Computed values

r²SCAN run on monoclinic Al4GaInP2As4 in Cm, No. 8, +3% (100) biaxial strain, out-of-plane dimension fixed (remark: without LO-TO splitting) finished: highest Γ-point phonon frequency = 394 cm^-1
PBEsol run on monoclinic ZnMgCdS3 in Cc, No. 9 finished: longitudinal acoustic velocity (polycrystalline average) = 5.016 km s⁻¹, shear sound speed (polycrystalline) = 2.423 km s⁻¹, elastic Debye temperature θ_D = 289.2 K
PET-MAD-S 1.6 (machine-learned potential) run on orthorhombic B4AlSb3As2 in Imm2, No. 44, under uniaxial strain of +2.25% in the [001] direction (remark: without LO-TO splitting) finished: highest Γ-point phonon frequency = 625 cm^-1
r²SCAN run on tetragonal HgNaSbTe4 in I-4, No. 82 finished: volume = 40 Å³ per atom
PBEsol run on orthorhombic-II hafnium(IV) oxide, ε_biax = -1.2% in the (001) plane finished: ε_s = 24; vs lab value: HfO2 (phase not stated): static permittivity = 25 (gate dielectric)
PBEsol run on rhombohedral ordered Cd0.5Hg0.5S in R3m, No. 160 finished: lowest optical-branch frequency at the BZ center (negative for an imaginary mode) = 22.71 cm^-1
r2SCAN+D4+SOC run on orthorhombic AuZnSrBa3 in Pmm2, No. 25 finished: volume = 41 Å³ per atom
LAK run on elemental silicon-III finished: volume = 19 Å³ per atom; vs lab value: volume = 18.26 Å³/atom (diffraction)
PBEsol run on ZrO2 in P42/nmc, at 10 GPa finished: bulk elastic modulus = 242 GPa; vs lab value: ZrO2 (P21/c) at ambient pressure: bulk modulus = 187 GPa (single crystal, average of single-crystal elastic constants from Brillouin scattering)
optB88-vdW run on CuAl2-type dichromium boride finished: volume = 9 Å³ per atom; vs lab value: volume = 9.67 Å³/atom (diffraction)
r2SCAN+D3(BJ) run on rhombohedral GaSc3O6 in R-3, No. 148 finished: volume = 11 Å³ per atom
MACE-MPA-0 (machine-learned potential) run on HfNb2CN2 in I4mm finished: volume = 11 Å³ per atom
r²SCAN run on orthorhombic Mo2CaO5 in Pmmn, No. 59, lattice parameters set to CaV2O5 values (remark: without LO-TO splitting) finished: highest Γ-point phonon frequency = 857 cm^-1
LDA run on Mo2STe3 in P-3m1, -2% biaxial strain in the (0001) plane finished: volume = 22 Å³ per atom
r2SCAN+rVV10 run on Fe2BiSbO8 in Immm, +0.8% uniaxial strain along [100] finished: magnetic moment per atom = 0.0 μB/atom
AM05 run on orthorhombic V3HfN2 in Amm2, No. 38, lattice parameters set to HfZr3N2 values finished: electronic DOS in a window of about ±0.2 eV centered on the Fermi energy = 1.068 states/eV per atom, spin polarisation near the Fermi level = -1.60 %, highest spin moment of any atom = 1.382 Bohr magnetons
PBEsol run on hexagonal CuSrP in P-6m2, No. 187 finished: elastic Debye temperature θ_D = 377.8 K
PET-OMAD-S (machine-learned potential) run on monoclinic GeSbAs2 in Cm, No. 8 finished: volume = 22 Å³ per atom
LDA run on tetragonal GeSi2 in I-4m2, No. 119, ε_biax = -1% in the (001) plane finished: volume = 20 Å³ per atom
PBEsol run on orthorhombic TaGe2 (tantalum digermanide) in Fddd, No. 70 (remark: without LO-TO splitting) finished: highest Γ-point phonon frequency = 268 cm^-1
rSCAN run on ZrIrCuIn in F-43m finished: ΔE_f = -0.5 eV atom⁻¹
r2SCAN+SOC run on trigonal Ta4W3Nb2 in P-3m1, No. 164 finished: volume = 17 Å³ per atom
MACE-MPA-0 (machine-learned potential) run on cubic K3SeO4H in P-43m, No. 215 finished: lowest optical-branch frequency at the BZ center (negative for an imaginary mode) = 64.66 cm^-1
PBEsol+D3(BJ) run on orthorhombic ordered GaAs0.8Sb0.2 in Imm2, No. 44 (remark: doubtful: it includes the strain energy of another functional's geometry) finished: ΔE_f = -0.2 eV atom⁻¹
PET-OMat-S (machine-learned potential) run on monoclinic NbZrSi2 in P2_1/m, No. 11 finished: Voigt–Reuss–Hill shear modulus = 96.34 GPa, isotropic Young's modulus in the Voigt–Reuss–Hill (VRH) scheme = 240.8 GPa, Poisson's ratio ν_H in the Hill approximation = 0.250, longitudinal acoustic velocity (polycrystalline average) = 6.929 km s⁻¹, shear sound speed (polycrystalline) = 4.002 km s⁻¹, elastic Debye temperature θ_D = 518.7 K
MGGAC run on tetragonal Pt2Co5Mn in I4/mmm, No. 139 finished: magnetic moment per atom = 1.7 μB/atom
r2SCAN+SOC run on rhombohedral V2NbC2 in R-3m, No. 166 finished: ΔE_f = -0.6 eV atom⁻¹
PBEsol run on ZnCdCl4 in P2221 finished: effective mass of electrons = 0.47 m_e
PBEsol run on tetragonal Al6Pt4RhRu in I4/mmm, No. 139 finished: volume = 14 Å³ per atom
PBEsol run on tetragonal ScLaP2 in P4/mmm, No. 123 finished: bulk elastic modulus = 82 GPa
PBEsol run on corundum divanadium trioxide in R-3c, No. 167, ε_biax = +2% in the (11-20) plane finished: out-of-plane strain ε_⊥ for the (11-20) orientation = -1.911 %
MACE-MPA-0 (machine-learned potential) run on hexagonal WAs2 (tungsten diarsenide) in P6_3/mmc, No. 194 (remark: doubtful: it relaxed to a cell whose proportions differ from the given one's by over 8%) finished: ΔE_f = -0.1 eV atom⁻¹